compound & space group & case & method & average volume per atom [Å³ per atom] & lab value \\
\hline
hexagonal TaVC2 & P-6m2, hexagonal & - & SevenNet-l3i5 (machine-learned potential) & 10.5 & - \\
rhombohedral B2AsSb & R3m, rhombohedral & -3% [0001] uniaxial strain & PET-OMat-S+D3(BJ) (machine-learned potential) & 15.4 & - \\
Sr2ZnN2 & I4/mmm & - & PET-MAD-S 1.6 (machine-learned potential) & 18.9 & volume = 19.24 Å³/atom (diffraction) \\
bcc lithium & - & -4.5% (001) biaxial strain & DFT (PBEsol) & 20.4 & unstrained Li (Im-3m): volume = 21.61 Å³/atom (293 K, diffraction) \\
TiTaW2 & P4mm & - & MACE-MPA-0 (machine-learned potential) & 16.8 & - \\
CuAu-ordered GaAlN2 & P-4m2 & +0.8% biaxial strain in the (001) plane & DFT-LDA & 10.8 & - \\
tetragonal KNaBr2 & P4/mmm, tetragonal & - & DFT (PBEsol) & 31.1 & - \\
tetragonal Sc2AlN3 & I4/mmm, tetragonal & - & SevenNet-l3i5+D3(BJ) (machine-learned potential) & 10.4 & - \\
BAlN2 & R3m & - & MACE-MPA-0 (machine-learned potential) & 8.3 & - \\
hcp yttrium & - & external pressure of 1.5 GPa & r2SCAN meta-GGA & 32.3 & Y (P63/mmc) at ambient pressure: volume = 33.18 Å³/atom (diffraction) \\
tetragonal lithium indium oxide & I4_1/amd, tetragonal & - & PET-OMAD-S (machine-learned potential) & 10.9 & - \\
hexagonal ruthenium aluminide & P-6m2, hexagonal & - & PET-MAD-S 1.6 (machine-learned potential) & 13.9 & RuAl (Pm-3m): volume = 13.39 Å³/atom (diffraction) \\
Ti & Fm-3m & -0.8% biaxial strain in the (111) plane & MEAM (force field) & 17.5 & unstrained Ti (P63/mmc): volume = 17.64 Å³/atom (diffraction) \\
tetragonal Cd2STe & P-4m2, tetragonal & -0.75% (001) biaxial strain & DFT (PBEsol) & 29.2 & - \\
zincblende cadmium selenide & - & external pressure of 3 GPa & Stillinger-Weber (force field) & 26.3 & CdSe (P63mc) at ambient pressure: volume = 28.05 Å³/atom (diffraction) \\
rhombohedral AlBAs2 & R3m, rhombohedral & - & TPSS & 18.6 & - \\
cubic ScTi3N4 & Pm-3m, cubic & - & PET-OMAD-S (machine-learned potential) & 9.7 & - \\
GeCoSi & F-43m & - & PET-OMat-S (machine-learned potential) & 14.0 & - \\
cubic K4BrCl3 & Pm-3m, cubic & - & DFT (PBEsol) & 31.8 & - \\
PtCu3 & Pm-3m & +1.5% biaxial strain in the (111) plane & DFT (PBE) & 13.2 & - \\
hexagonal IrRu5 & P-6m2, hexagonal & - & DFT (PBE) & 13.9 & - \\
face-centered cubic rhodium & - & - & AM05 & 13.5 & volume = 13.75 Å³/atom (diffraction) \\
tetragonal titanium aluminide & I4_1/amd, tetragonal & - & RPBE & 16.8 & - \\
Ti2AlC MAX phase & P63/mmc & +3% biaxial strain in the (0001) plane & CHGNet 0.3.0 (machine-learned potential) & 14.4 & - \\
trigonal ScInAlN3 & P3m1, trigonal & - & PET-OMat-S (machine-learned potential) & 11.0 & - \\
Nb2CAs MAX phase & - & - & PET-OMAD-S (machine-learned potential) & 14.1 & - \\
trigonal BaPb2As2 & P-3m1, trigonal & - & DFT (PBEsol) & 31.6 & - \\
ZnO & F-43m & at 5 GPa & PET-OMat-S+D3(BJ) (machine-learned potential) & 11.7 & ZnO (P63mc) at ambient pressure: volume = 11.90 Å³/atom (293 K, diffraction) \\
K2Te & Fm-3m & - & DFT (PBEsol) & 43.7 & volume = 45.15 Å³/atom (diffraction) \\
tetragonal GaAlP2 & P-4m2, tetragonal & - & GFN1-xTB (tight binding) & 21.9 & - \\
antifluorite Rb2Te & Fm-3m & -2% uniaxial strain along [001] & r2SCAN meta-GGA & 51.8 & - \\
wurtzite zinc telluride & - & - & DFT (PBEsol) & 28.0 & volume = 27.59 Å³/atom (diffraction) \\